MnFePdNi5 (Amm2) / PBE / cell length a 3.612 Å / lattice constant b 7.242 Å / length of lattice vector c 7.278 Å / crystal density 8.909 g cm⁻³ / avg. NN distance rNN 2.500 Å / shortest bond length from Ni to its first coordination sphere 2.469 Å
WMoO6 (Pmm2), -1.5% [100] uniaxial strain / PBE / cell length a 3.722 Å / lattice constant b 7.517 Å / length of lattice vector c 4.108 Å / crystal density 5.428 g cm⁻³ / avg. NN distance rNN 1.808 Å / shortest bond length from W to its first coordination sphere 1.738 Å
NbRu2IrO8 (Imm2), P = 10 GPa / r2SCAN / cell length a 6.369 Å / lattice constant b 6.484 Å / length of lattice vector c 6.108 Å / crystal density 8.101 g cm⁻³ / avg. NN distance rNN 1.944 Å / maximum distance from Ir to its first-shell neighbors 1.977 Å
ThCr2Si2-type LaCo2P2 (I4/mmm), ferromagnetic (001) sheets with alternating magnetization / PBEsol (remark: doubtful) / cell length a 3.711 Å / length of lattice vector c 11.25 Å [expt.: LaCo2P2 (tetragonal layered ThCr2Si2-type, I4/mmm): a = 3.814, c = 11.041 Å (powder, diffraction)]